DFT results

At the GFN1-xTB (tight binding) level, B$_3$N$_2$P (space group No. 44) (+1.6% [100] uniaxial strain) (remark: doubtful) shows a directionally averaged hole effective mass (harmonic mean) of 0.472 m_e.

According to r2SCAN meta-GGA, HfNb$_2$CN$_2$ (space group No. 156) (ε$_{biax}$ = -1.5% in the (0001) plane) has a theoretical electronic band gap of 0.00 eV.

According to DFT (PBE), ZrTa$_2$C$_3$ (space group No. 15) has an E$_{form}$ of -0.76 eV atom⁻¹.

At the r2SCAN+D3(BJ) level, InGaSeTe (space group No. 186) shows a V/N of 30.0 Å³ per atom.

At the DFT (PBE) level, Pb$_4$C$_3$Ge (space group No. 215) (+0.75% [110] uniaxial strain) shows a mean density of states in a window of roughly ±0.2 eV centred on E$_F$ of 0.205 states/eV per atom, a strain energy per atom of 0.311 meV per atom and a uniaxial stress (+ tensile, − compressive) of 0.656 GPa.

At the PET-MAD-S 1.6 (machine-learned potential) level, orthorhombic zinc germanium nitride (space group No. 33) shows a V/N of 11.3 Å³ per atom. When it is measured, the volume is 11.40 Å³/atom (diffraction).

At the GW (G₀W₀@PBE) level, tantalum dioxyfluoride (space group No. 123) (+1.5% [110] uniaxial strain) shows a theoretical electronic band gap of 2.86 eV. Experimentally, unstrained TaO2F (Pm-3m) has an optical gap of 4.1 eV (powder, diffuse reflectance).

At the DFT (PBEsol) level, PbSiGe2 (space group Pmm2) shows a bulk modulus of 56 GPa.

According to PET-OMat-S (machine-learned potential), Li2CdPb (space group Fm-3m) has a lowest optical phonon frequency at Γ (imaginary shown as negative) of 63.83 cm^-1.

At the DFT (PBE) level, wurtzite zinc oxide (+2% [0001] uniaxial strain) (remark: without LO-TO splitting) shows an ω$_{max}$(Γ) of 506 cm^-1. As measured, ZnO (P63mc) has a highest zone-centre phonon of 552 cm⁻¹ (the silent B1 mode, at 10 K, by inelastic neutron scattering, on a single crystal).

According to DFT (PBEsol), LuI2 (space group Fm-3m) has a theoretical density of 7.235 g/cm³, a mean distance to the closest neighbouring atom of 3.173 Å, an a of 7.329 Å and an I-site bond length averaged over the 4 nearest neighbours of 3.173 Å.

According to vdW-DF-cx, RuPdSn$_8$ (space group No. 120) has a mean density of states in a window of roughly ±0.4 eV centred on E$_F$ of 0.477 states/eV per atom.

According to DFT (PBEsol), Zr$_3$Nb$_3$C$_4$ (space group No. 164) (at 5 GPa) has an a of 3.174 Å, a unit-cell edge length c of 15.77 Å, a theoretical density of 7.247 g/cm³, a mean distance to the closest neighbouring atom of 2.193 Å and a mean distance between the Zr site and its first-shell neighbors of 2.254 Å.

At the PET-MAD-S 1.6 (machine-learned potential) level, ordered Si$_{0.5}$Ge$_{0.5}$ (space group No. 53) (ε$_{biax}$ = -3% in the (001) plane) (remark: without LO-TO splitting) shows an ω$_{max}$(Γ) of 512 cm^-1. Experiment gives Si0.5Ge0.5 (diamond-type random alloy, Fd-3m) a highest zone-centre phonon of 490 cm⁻¹ (film, 300 K, Raman scattering).

At the MACE-MPA-0 (machine-learned potential) level, Pt$_2$CuAl (space group No. 123) (+1.2% [001] uniaxial strain) (remark: without LO-TO splitting) shows an ω$_{max}$(Γ) of 242 cm^-1.

At the DFT (PBE) level, La$_2$CoTiO$_6$ (space group No. 225) (remark: not the ground state) shows a theoretical electronic band gap of 0.00 eV.